PBEsol gives a Zn dopant on a Pd site (ZnPd) (next to 2 Fe, 4 Pd and 6 Pt) in Fe2Pt5Pd5 (C2/m, monoclinic) (substituted fraction x = 1/15) a unit cell dimension a of 11.55 Å, a cell parameter along the b axis of 3.842 Å, a c-axis lattice parameter of 8.633 Å, an avg. dopant–NN distance (12 neighbors) of 2.717 Å and a ΔV_atom/V_atom of -0.227 %. r2SCAN+D3(BJ) gives ScAlCl6 (R3) a unit cell dimension a of 6.150 Å and a c-axis lattice parameter of 17.41 Å. r2SCAN gives Cu2SO5 (C2/m) a unit cell dimension a of 9.363 Å, a cell parameter along the b axis of 6.277 Å, a c-axis lattice parameter of 7.671 Å and a conventional unit cell angle β of 122.4 degrees. Experiment gives it a = 9.355, b = 6.312, c = 7.628 Å (monoclinic dolerophanite, C2/m setting, x-ray diffraction, on the paper's own axes). r2SCAN predicts that SrZn3Ga2 (P6/mmm, hexagonal) has a unit cell dimension a of 5.675 Å and a c-axis lattice parameter of 4.129 Å.